Calculated properties

HISS run on CuAgSr [I-4m2, No. 119], (100) facet, 6.4 Å film finished: density of states within about 0.2 eV of the Fermi energy = 0.380 states/eV per atom
HSE06 run on PtW4Ta5 [P4/mmm, No. 123], (110) facet, 9.1 Å film finished: density of states within about 0.2 eV of the Fermi energy = 0.531 states/eV per atom
r2SCAN run on Ni2PtSi3 [R3m, No. 160], (11-20) facet, 3.7 Å film finished: density of states within about 0.2 eV of the Fermi energy = 0.629 states/eV per atom
r2SCAN run on CeSbTe, (001) film, about 9 Å thick, with Se for the outermost Te finished: density of states within about 0.2 eV of the Fermi energy = 1.710 states/eV per atom, spin polarization ratio near the Fermi energy = 95.00 %, maximum local spin moment = 0.979 Bohr magnetons
r2SCAN+D3(BJ) run on SbSe [C2/m, No. 12], sheet, 1 layer finished: density of states within about 0.2 eV of the Fermi energy = 0.016 states/eV per atom
r2SCAN run on titanium(II) telluride [P4/nmm, No. 129], sheet, 3 layers finished: density of states within about 0.2 eV of the Fermi energy = 0.706 states/eV per atom
optB88-vdW run on InPd2Sr [P6_3/mmc, No. 194], (10-10) facet, 7.9 Å film (remark: doubtful) finished: density of states within about 0.2 eV of the Fermi energy = 0.513 states/eV per atom
LDA run on GaMn2V [Fm-3m, No. 225] (remark: doubtful) finished: density of states within about 0.2 eV of the Fermi energy = 0.930 states/eV per atom, mean Fermi speed = 1.658 10⁵ m/s, spin polarization ratio near the Fermi energy = -86.34 %, maximum local spin moment = 1.448 Bohr magnetons [experiment: ordered moment = -1.28 μB (for Mn, 295 K, neutron diffraction at room temperature)]
HISS run on Al5TaTi4 [P4/mmm, No. 123] finished: density of states within about 0.2 eV of the Fermi energy = 0.453 states/eV per atom
vdW-DF3-opt1 run on Sn2Si3C2Ge3 [I-4m2] finished: density of states within about 0.2 eV of the Fermi energy = 0.142 states/eV per atom
PBEsol run on Ni3Si4 [R-3m, No. 166], (11-20) facet, 7.2 Å film finished: density of states within about 0.2 eV of the Fermi energy = 0.432 states/eV per atom
HSE06 run on Co6BSn2 [Fm-3m, No. 225], (111) facet, 12.9 Å film finished: density of states within about 0.2 eV of the Fermi energy = 0.168 states/eV per atom, spin polarization ratio near the Fermi energy = 36.93 %, maximum local spin moment = 1.918 Bohr magnetons
GAM run on Ti2Si [P-62m], (10-10) surface, 11.8 Å film finished: density of states within about 0.2 eV of the Fermi energy = 0.987 states/eV per atom
BEEF-vdW run on Hf5C4N [C2/m, No. 12], (100) facet, 14.1 Å film finished: density of states within about 0.2 eV of the Fermi energy = 0.341 states/eV per atom
r2SCAN+rVV10 run on InAuHf [P-6m2, No. 187], (11-20) facet, 7.0 Å film finished: density of states within about 0.2 eV of the Fermi energy = 0.780 states/eV per atom
HISS run on Ni2MoSi2 [P4/mbm, No. 127], (100) facet, 16.8 Å film finished: density of states within about 0.2 eV of the Fermi energy = 0.251 states/eV per atom
r2SCAN+rVV10 run on ZrTaC2 [Pmmn], (010) surface, 6.8 Å film finished: density of states within about 0.2 eV of the Fermi energy = 0.283 states/eV per atom
LDA run on orthorhombic nickel monosilicide [Pnma, No. 62], (001) facet, 13.8 Å film finished: density of states within about 0.2 eV of the Fermi energy = 0.408 states/eV per atom
optPBE-vdW run on ScMo5 [Cmmm], (010) surface, 9.6 Å film finished: density of states within about 0.2 eV of the Fermi energy = 1.534 states/eV per atom
HSE06 run on Co3Mn [R-3m, No. 166], (0001) facet, 15.8 Å film finished: density of states within about 0.2 eV of the Fermi energy = 0.219 states/eV per atom, spin polarization ratio near the Fermi energy = 1.57 %
PBEsol run on BiInAuNi3 [P3m1, No. 156], (11-20) facet, 6.6 Å film finished: density of states within about 0.2 eV of the Fermi energy = 0.708 states/eV per atom
optB88-vdW run on CsCl-type AlOs, (110) facet, 6.4 Å film finished: density of states within about 0.2 eV of the Fermi energy = 1.002 states/eV per atom
LDA run on Cu5Au6Ni [Immm, No. 71], (001) facet, 17.9 Å film finished: density of states within about 0.2 eV of the Fermi energy = 0.339 states/eV per atom
r2SCAN run on Pt5Fe4V [P4/mmm, No. 123], (110) facet, 7.6 Å film finished: density of states within about 0.2 eV of the Fermi energy = 0.854 states/eV per atom, spin polarization ratio near the Fermi energy = -34.06 %, maximum local spin moment = 3.497 Bohr magnetons